First-principles data

compound & space group & method & remark & volume [Å3/atom] & measured \\
\hline
Al$_{4}$Rh$_{4}$Ir$_{4}$CdMg$_{3}$ & P-43m, cubic & DFT-PBEsol & - & 14.0 & - \\
Zn$_{3}$Cu$_{2}$ & Fdd2, orthorhombic & DFT-PBEsol & - & 12.6 & - \\
W$_{12}$Al$_{2}$Nb & I4/m, tetragonal & HISS & - & 15.7 & - \\
AlHgSCl & P3m1, trigonal & DFT-PBEsol & doubtful: it relaxed to a cell whose proportions differ from the given one's by over 8% & 26.0 & - \\
SnPb$_{4}$S$_{5}$ & C2/m, monoclinic & DFT-HSE06 & - & 26.2 & - \\
HfZrO & P2/m & MACE-MPA-0 (machine-learned potential) & - & 15.8 & - \\
B20 MnSi & P213 & PET-OMat-S (machine-learned potential) & - & 11.6 & volume 11.82 Å³/atom (diffraction) \\
Sn$_{4}$Au$_{3}$AgSb$_{4}$ & P-43m, cubic & AM05 & - & 25.4 & - \\
Pb$_{2}$Ca$_{2}$SbBiS & I4mm, tetragonal & DFT-HSE06 & - & 32.3 & - \\
NbTiO$_{4}$ & I4$_{1}$md, tetragonal & DFT-PBEsol & - & 11.0 & - \\
Ti$_{8}$Ge$_{4}$AlSnPb$_{2}$ & C2/m, monoclinic & DFT-r2SCAN & - & 19.3 & - \\
GaCuPt$_{2}$ & I4/mmm, tetragonal & r2SCAN+SOC & - & 13.9 & - \\
In$_{2}$Sr$_{2}$O$_{5}$ & C2/m, monoclinic & SevenNet-0 (machine-learned potential) & - & 15.3 & In2Sr2O5 (Ima2): volume 15.46 Å³/atom (diffraction) \\
Sn$_{4}$Pt$_{4}$Mn$_{3}$Li & P-43m, cubic & DFT-r2SCAN & - & 19.9 & - \\
YSc2InN4 & C2/m & DFT-PBEsol & - & 12.3 & - \\
Ti2CoIrAs2 & P-4m2 & DFT (LDA) & - & 15.2 & - \\
Al$_{3}$GaSbPAs$_{2}$ & Amm2, orthorhombic & PBEsol+D3 & - & 23.4 & - \\
FeCa$_{2}$O$_{3}$Br & P4/nmm, tetragonal & r2SCAN+rVV10 & not the ground state & 15.3 & - \\
Tl$_{2}$BaO$_{2}$ & R-3m, rhombohedral & rev-vdW-DF2 & doubtful: it relaxed to a cell whose proportions differ from the given one's by over 8% & 22.7 & - \\
Cd$_{3}$BeSeTe$_{3}$ & Cm, monoclinic & DFT-PBEsol & - & 29.3 & - \\
Pd$_{5}$V$_{2}$ & C2/c, monoclinic & DFT-PBEsol & - & 14.1 & - \\
SnZnCuNaS$_{4}$ & I-4, tetragonal & PET-MAD-S 1.6 (machine-learned potential) & - & 22.1 & - \\
ZnCd$_{4}$Te$_{5}$ & Cm, monoclinic & DFT-PBEsol & - & 32.8 & - \\
Tl3CdSb & P21/m & DFT-r2SCAN & - & 28.5 & - \\
Zn$_{6}$HgMgSeSTe$_{6}$ & Cm, monoclinic & SevenNet-l3i5 (machine-learned potential) & - & 28.9 & - \\
Ga$_{3}$PtSr & Cmcm, orthorhombic & DFT-r2SCAN & - & 20.1 & - \\
Ba2CuGe2O7 & P-421m & DFT-r2SCAN & - & 16.4 & - \\
MgSrBaH$_{6}$ & P3m1, trigonal & DFT-HSE06 & - & 13.1 & - \\
NbTaC & Pmc2$_{1}$, orthorhombic & DFT-HSE06 & - & 13.8 & - \\
Ga$_{3}$V & I4/mmm, tetragonal & DFT-PBEsol & - & 14.2 & - \\
Sc6Ir5 & Immm & DFT-HSE06 & - & 17.8 & - \\
Mg$_{4}$CsAs$_{3}$ & P4/mmm, tetragonal & TM & - & 26.1 & - \\